{"compound": "Mg2ScCu", "space_group": "P4mm", "method": "rev-vdW-DF2", "average DOS within approximately ±0.4 eV of the Fermi level [states/eV per atom]": 0.664}
{"compound": "MgCdSe2", "space_group": "P-4m2", "system": "P substituting for Se, 1 in 16", "method": "r2SCAN meta-GGA", "lattice parameter a [Å]": 4.263, "cell parameter along the c axis [Å]": 6.028, "average distance from the dopant site to its 4 nearest neighbors [Å]": 2.517, "ΔV_atom/V_atom [%]": -0.473}
{"compound": "beta-magnesium molybdate", "system": "gallium atom occupying a magnesium lattice site (Ga_Mg) (site 1 of 2), 1 in 8", "method": "r2SCAN meta-GGA", "lattice parameter a [Å]": 10.29, "cell parameter along the b axis [Å]": 9.197, "cell parameter along the c axis [Å]": 7.049, "average distance from the dopant site to its 6 nearest neighbors [Å]": 1.997, "ΔV_atom/V_atom [%]": -1.135}
{"compound": "Cu4AlGa2BS8", "space_group": "C2", "method": "HSE06 hybrid DFT", "ΔE_mix vs. I-4 Cu2AlGaS4 and I-4 Cu2GaBS4 [meV atom⁻¹]": 17.34}
{"compound": "Heusler ZrCu2In", "system": "(110) surface plane, 6.7 Å film", "method": "SG4", "remark": "doubtful: it includes the strain energy of another functional's geometry", "E_surf [J m⁻²]": 1.7}
{"compound": "VPd", "space_group": "P4/nmm", "system": "(001) surface, 11.9 Å film", "method": "optB86b-vdW", "remark": "doubtful: it includes the strain energy of another functional's geometry", "E_surf [J m⁻²]": 1.9}
{"compound": "MgCdZnSe3", "space_group": "Imm2", "system": "neutral hydrogen interstitial defect (H_i), 30-atom cell", "method": "RS-DDH", "remark": "doubtful", "calculated largest gap near E_F [eV]": 1.599}
{"compound": "La4PtSeTeS", "space_group": "Imma", "method": "HSE06 hybrid DFT", "remark": "doubtful: it includes the strain energy of another functional's geometry", "E_f [eV/atom]": -1.8}
{"compound": "Mg3CdZn3O7", "space_group": "R3m", "system": "neutral magnesium vacancy (V_Mg) (site 1 of 3), 42-atom cell, from the pure elements", "method": "GAM", "remark": "doubtful: it includes the strain energy of another functional's geometry", "formation energy [eV]": 7.4}
{"compound": "CdI2-type silicon disulfide", "space_group": "P-3m1", "system": "nanosheet, 1 layer", "method": "r²SCAN+D3(BJ)", "electron effective mass m* [mₑ]": 0.27}
{"compound": "Hf2ZrTiS8", "space_group": "P3m1", "system": "neutral Zr-on-Hf antisite (site 1 of 2), 36-atom cell", "method": "r²SCAN+rVV10", "calculated largest gap near E_F [eV]": 0.676, "calculated electronic gap between occupied and empty levels [eV]": 0.676}
{"compound": "HfTa4Nb5", "space_group": "P4/mmm", "system": "(110) surface plane, 9.3 Å film", "method": "HSE06 hybrid DFT", "remark": "doubtful: it includes the strain energy of another functional's geometry", "E_surf [J m⁻²]": 2.3}
{"compound": "AgSn2Sb", "space_group": "R-3m", "system": "Ge substituting for Sn, 1 in 14", "method": "r2SCAN meta-GGA", "lattice parameter a [Å]": 4.183, "cell parameter along the c axis [Å]": 20.40, "average distance from the dopant site to its 6 nearest neighbors [Å]": 2.738, "ΔV_atom/V_atom [%]": -1.632}
{"compound": "Hf4CuGa", "space_group": "P4/mcc", "system": "(101) surface plane, 6.1 Å film", "method": "r2SCAN meta-GGA", "calculated band gap [eV]": 0.0}
{"compound": "In5Al2Sb7", "space_group": "Cm", "system": "boron atom occupying an aluminum lattice site (B_Al) (site 1 of 2), 1 in 6", "method": "HSE06 hybrid DFT", "calculated largest gap near E_F [eV]": 0.357, "calculated electronic gap between occupied and empty levels [eV]": 0.357}
{"compound": "SrAuP", "space_group": "Cmc2_1", "system": "(100) surface plane, 12.0 Å film", "method": "MS1", "VBM depth below vacuum [eV]": 4.2}
{"compound": "Co2Ag3Cu2", "space_group": "Cm", "system": "neutral Ag-on-Co antisite (next to 5 Ag, 2 Co and 5 Cu), 35-atom cell, from the pure elements", "method": "SCAN+rVV10", "remark": "doubtful: it includes the strain energy of another functional's geometry", "formation energy [eV]": -0.7}
{"compound": "InAsS3", "system": "neutral sulfur vacancy (V_S) (next to 1 As and 2 In) in a sheet, 20-atom cell", "method": "HSEsol", "calculated largest gap near E_F [eV]": 1.375, "calculated electronic gap between occupied and empty levels [eV]": 1.375}
{"compound": "D019 Fe3Ge", "space_group": "P6_3/mmc", "system": "lithium atom occupying a germanium lattice site (Li_Ge), 1 in 6", "method": "r2SCAN meta-GGA", "lattice parameter a [Å]": 5.175, "cell parameter along the c axis [Å]": 4.213, "average distance from the dopant site to its 12 nearest neighbors [Å]": 2.586, "ΔV_atom/V_atom [%]": -0.215}
{"compound": "CuMnBiSe3", "space_group": "P2_1/m", "system": "(010) surface plane, 7.8 Å film", "method": "GGA-PBEsol", "remark": "not the ground state", "calculated band gap [eV]": 0.2}
{"compound": "SrCa2Zn2", "space_group": "P4/mbm", "system": "cadmium atom occupying a zinc lattice site (Cd_Zn), 1 in 12", "method": "GGA-PBEsol", "substitution energy [eV]": -0.2}
{"compound": "aluminum arsenide", "space_group": "P4_2/mnm", "system": "germanium atom occupying an arsenic lattice site (Ge_As), 1 in 16", "method": "HSE06 hybrid DFT", "remark": "doubtful: it includes the strain energy of another functional's geometry", "substitution energy [eV]": 2.4}
{"compound": "Co3In2O8", "space_group": "C2/m", "method": "GGA-PBEsol", "average DOS within approximately ±0.4 eV of the Fermi level [states/eV per atom]": 0.616, "electron spin polarization in an energy window around E_F [%]": -32.45, "Hill-averaged shear modulus G_H [GPa]": 69.24, "polycrystalline Young's modulus (Hill) [GPa]": 185.3, "largest atomic spin magnetic moment [Bohr magnetons]": 0.341, "ν (Hill average)": 0.339}
{"compound": "LiNbO3-type zinc metastannate", "space_group": "R3c", "system": "B incorporated on the Zn sublattice, sublattice concentration 1/8", "method": "r2SCAN meta-GGA", "substitution energy [eV]": 0.4}
{"compound": "ZrSn3S6Se2", "space_group": "P3m1", "system": "phosphorus atom occupying a sulfur lattice site (P_S) (site 4 of 6), 1 in 18", "method": "DFT-LDA", "remark": "doubtful: it includes the strain energy of another functional's geometry", "substitution energy [eV]": 2.2}
{"compound": "In3Al3P4As2", "space_group": "P3m1", "system": "Si substituting for P (site 4 of 4), 1 in 12", "method": "HSE06 hybrid DFT", "calculated largest gap near E_F [eV]": 1.510, "calculated electronic gap between occupied and empty levels [eV]": 0.000}
{"compound": "Cu2SnTe3", "space_group": "Cm", "system": "lead atom occupying a tin lattice site (Pb_Sn), 1 in 5", "method": "DFT-LDA", "average DOS within approximately ±0.4 eV of the Fermi level [states/eV per atom]": 0.261}
{"compound": "HgZnSTe", "space_group": "P6_3mc", "system": "selenium atom occupying a tellurium lattice site (Se_Te), 1 in 8", "method": "TM", "remark": "doubtful: it includes the strain energy of another functional's geometry", "substitution energy [eV]": -0.3}
{"compound": "CsCeCdSe3", "space_group": "Cmcm", "method": "GGA-PBEsol", "lattice parameter a [Å]": 4.358, "cell parameter along the b axis [Å]": 15.79, "cell parameter along the c axis [Å]": 11.26, "lab value": "a = 4.388, b = 15.758, c = 11.424 Å (153 K, diffraction, on the paper's own axes)"}
{"compound": "pentaniobium trisilicide", "space_group": "Fmmm", "system": "magnesium atom occupying a silicon lattice site (Mg_Si) (9-fold site), 1 in 12", "method": "r²SCAN+rVV10", "substitution energy [eV]": 3.4}
{"compound": "Mg3Ag4Al", "space_group": "R-3m", "system": "neutral Al-on-Ag antisite (next to 6 Ag, 1 Al and 7 Mg), 32-atom cell, from the pure elements", "method": "r2SCAN meta-GGA", "formation energy [eV]": 0.7}
{"compound": "CaCu3Si2Ge2O12", "space_group": "C2/m", "method": "r²SCAN+rVV10", "largest atomic spin magnetic moment [Bohr magnetons]": 0.688, "ΔE_mix vs. Im-3 CaCu3Ge4O12 and Im-3 CaCu3Si4O12 [meV atom⁻¹]": 7.767}